Simulation summary

Q: What does HSE06 give for LiCaAlF6 (space group P-31c)?
A: The calculated smallest direct gap is 10.26 eV.
When it is measured, the band gap is 12.65 eV (single crystal, synchrotron VUV reflection and luminescence excitation spectra).

Q: What does r2SCANh give for orthorhombic PtGeSe (space group Pca21)?
A: The calculated smallest direct gap is 1.63 eV, the calculated band-gap energy (incl. SOC) is 1.01 eV, the ρ is 10.44 g/cm3 and the E_hull (compound itself excluded from the hull) is -193 meV per atom.
When it is measured, the density is 10.52 g/cm³ (orthorhombic, X-ray density).

Q: What does HSE06 give for tetragonal silver mercury indium selenide AgHg2InSe4 (space group I-4)?
A: The calculated smallest direct gap is 0.36 eV and the calculated band-gap energy (incl. SOC) is 0.26 eV.

Task: estimate the HSE06 result for rhombohedral K2Hf(BO3)2 (space group R-3m).
Answer: calculated smallest direct gap 5.81 eV, calculated band-gap energy (incl. SOC) 5.81 eV, ρ 4.35 g/cm3 and E_hull (compound itself excluded from the hull) -29 meV per atom

Task: estimate the HSE06 result for CaNb2O4 (space group Pbcm).
Answer: calculated smallest direct gap 2.38 eV, ρ 5.53 g/cm3 and E_hull (compound itself excluded from the hull) -95 meV per atom

Task: estimate the HSE06 result for tetragonal silver palladium fluoride Ag2PdF4 (space group I4/mmm).
Answer: calculated smallest direct gap 3.73 eV and calculated band-gap energy (incl. SOC) 3.21 eV

Task: estimate the HSE06 result for YZnAsO (space group P4/nmm).
Answer: calculated smallest direct gap 1.81 eV, ρ 5.89 g/cm3 and E_hull (compound itself excluded from the hull) -15 meV per atom
Measurements on it find a band gap of 1.9 eV (optical).

Task: estimate the HSE06 result for beta′-Mg9Si5.
Answer: calculated smallest direct gap 0.46 eV